tetragonal ordered RbBr0.5Cl0.5 (P4/mmm) by PET-OMAD-S (machine-learned potential) => Hill shear modulus 7.64 GPa, VRH Young's modulus 19.54 GPa, ω_max(Γ) of the simulation cell 102.2 cm⁻¹, mixing energy relative to RbCl and RbBr in the Fm-3m structure 8.014 meV/atom, Hill-averaged Poisson ratio 0.280, isotropic aggregate V_P 2.815 km/s
antifluorite rubidium telluride by PET-OMAD-S (machine-learned potential) => Hill shear modulus 5.93 GPa, VRH Young's modulus 15.34 GPa, elastic stiffness constant C11 21.12 GPa, elastic stiffness constant C12 8.04 GPa, elastic stiffness constant C44 5.56 GPa, ω_max(Γ) of the simulation cell 82.63 cm⁻¹
BaHgO2 (R-3m), -1% biaxial strain in the (0001) plane by DFT-PBEsol => Hill shear modulus 11.47 GPa, VRH Young's modulus 32.17 GPa, elastic stiffness constant C11 65.08 GPa, elastic stiffness constant C12 33.44 GPa, elastic stiffness constant C13 48.30 GPa
LuCuS2 (P3m1) by PET-OMAD-S (machine-learned potential) => Hill shear modulus 19.70 GPa, VRH Young's modulus 54.51 GPa, elastic stiffness constant C11 118.2 GPa, elastic stiffness constant C12 54.64 GPa, elastic stiffness constant C13 56.63 GPa, elastic stiffness constant C33 132.6 GPa
hexagonal cadmium sulfide by DFT-PBEsol => Hill shear modulus 17.31 GPa, VRH Young's modulus 47.50 GPa, elastic stiffness constant C11 86.07 GPa, elastic stiffness constant C12 52.78 GPa, elastic stiffness constant C13 45.42 GPa [observed: shear modulus 15 GPa (hexagonal, 293 K, polycrystal average from single-crystal data), Young's modulus 45 GPa, C11 84.2 GPa (hexagonal (6mm), single crystal), C12 53.2 GPa, C13 47.3 GPa]
trigonal BaMg2Sb2 (P-3m1), at the lattice parameters of BaMg2Bi2 by DFT-PBEsol => Hill shear modulus 23.54 GPa, VRH Young's modulus 56.56 GPa, elastic stiffness constant C11 63.76 GPa, elastic stiffness constant C12 16.25 GPa, elastic stiffness constant C13 16.35 GPa
tetragonal ordered AlP0.75As0.25 (P-4m2) by PET-OMAD-S (machine-learned potential) => Hill shear modulus 40.83 GPa, VRH Young's modulus 104.5 GPa, elastic stiffness constant C11 141.9 GPa, elastic stiffness constant C12 34.68 GPa, elastic stiffness constant C13 60.42 GPa, elastic stiffness constant C33 115.0 GPa
Pd (palladium) by PET-OMAD-S (machine-learned potential) => Hill shear modulus 32.33 GPa, VRH Young's modulus 92.18 GPa, elastic stiffness constant C11 219.8 GPa, elastic stiffness constant C12 198.9 GPa, elastic stiffness constant C44 65.59 GPa, ω_max(Γ) of the simulation cell 230.3 cm⁻¹ [observed: shear modulus 43 GPa (polycrystal, 298 K, coarse-grained, ultrasonic), Young's modulus 115 GPa, C11 227.1 GPa (fcc, 298 K), C12 176 GPa (cubic, single crystal, 298 K, adiabatic), C44 71.2 GPa (0 K, low-temperature limit)]
GaSb (gallium antimonide), P = 4 GPa by PET-OMAD-S (machine-learned potential) => Hill shear modulus 25.92 GPa, VRH Young's modulus 68.87 GPa, elastic stiffness constant C11 88.46 GPa, elastic stiffness constant C12 56.25 GPa, elastic stiffness constant C44 35.65 GPa, Hill-averaged Poisson ratio 0.329 [observed: GaSb (F-43m) at ambient pressure: C11 88.39 GPa (298 K, ultrasonic wave velocities), C12 40.33 GPa (single crystal, 293 K, ultrasonic); GaSb (cubic, F-43m) at ambient pressure: C44 43.2 GPa; GaSb (sphalerite, F-43m) at ambient pressure: Poisson's ratio 0.3; GaSb (zincblende, F-43m) at ambient pressure: shear modulus 35.4 GPa (isotropic polycrystal average), Young's modulus 88 GPa (isotropic polycrystal average)]
tetragonal TaP (tantalum phosphide) (I4_1md), P = 2 GPa by DFT-PBEsol => Hill shear modulus 123.8 GPa, VRH Young's modulus 314.6 GPa, elastic stiffness constant C11 381.2 GPa, elastic stiffness constant C12 192.2 GPa, elastic stiffness constant C13 154.0 GPa, elastic stiffness constant C33 310.5 GPa
W3Nb2 (R-3m) by SevenNet-l3i5 (machine-learned potential) => Hill shear modulus 56.71 GPa, VRH Young's modulus 158.1 GPa, elastic stiffness constant C11 317.8 GPa, elastic stiffness constant C12 207.7 GPa, elastic stiffness constant C13 212.1 GPa, elastic stiffness constant C33 326.1 GPa
2H-YCuO2 (P6_3/mmc) by DFT (LDA) => Hill shear modulus 35.51 GPa, VRH Young's modulus 98.17 GPa, elastic stiffness constant C11 204.1 GPa, elastic stiffness constant C12 76.25 GPa, elastic stiffness constant C13 105.1 GPa